Crystal & Symmetry & System & experiment & Theory & Volume [Å³/atom] \\
\hline
Ba$_2$LaMn$_3$O$_7$ & #47 & - & - & PBE+U & 15.3 \\
monoclinic Sr$_2$ZnWO$_6$ & - & -0.75% (001) biaxial strain & unstrained Sr2ZnWO6 (P21/c): volume = 12.52 Å³/atom (diffraction) & WC & 12.4 \\
rock-salt ZrN & - & - & volume = 11.99 Å³/atom (diffraction) & revPBE & 12.3 \\
ZnLa4HgSe8 & I-4 & +2% biaxial strain in the (001) plane & - & PBE & 33.0 \\
CdHgSTe & P3m1 & - & - & PET-MAD-S 1.6 (machine-learned potential) & 30.3 \\
ordered AlSe$_{0.75}$S$_{0.25}$ & #8 & - & - & LDA & 23.2 \\
TiNbCSi & #160 & pressurized to 6 GPa & - & PBE & 13.2 \\
LaIBr & #186 & - & - & PBE+D3(BJ) & 35.9 \\